Computed values

Calculations on Au2 Bi1 In2 [P3̄m1] with RPA@r2SCAN yield an E_f of -0.1 eV atom⁻¹. In experiments on unstrained Fe3Se4 (C2/m), the volume is 17.70 Å³/atom (diffraction). With PBEsol, we obtain for Fe3Se4 [C2/m] (-2% uniaxial strain along [100]) a V/N of 15 Å³/atom. With PBEsol, we obtain for Eu3 Sn1 Te5 Zn1 [R3m] (remark: doubtful: the average over energy may be far from the value at the Fermi level itself, and can even change the other way) an electronic density of states near the Fermi level (within about 0.2 eV) of 1.325 states/eV per atom and a spin polarisation of the electronic states near the Fermi level of 93.13 %. In the lab, unstrained Cu2CdGeS4 (orthorhombic wurtzite-like, Pmn21) shows a band gap of 2.05 eV (quoted from earlier experiment). With HSE06, we obtain for wurtzite-stannite copper cadmium germanium sulfide [Pmn2₁] (+1.6% strain applied along the [001] axis) a calculated direct band gap of 1.745 eV, a strain energy of 1.587 meV per atom and a uniaxial stress σ (positive in tension) of 1.759 GPa.